First-principles data

## cristobalite silica (space group P4<sub>1</sub>2<sub>1</sub>2)
r²SCAN+rVV10 results
average volume per atom: 13.5 Å³/atom
experiment: volume 14.35 Å³/atom (diffraction)

## CuIn11W12O48 (space group Cm)
r²SCAN+U results
average volume per atom: 12.1 Å³/atom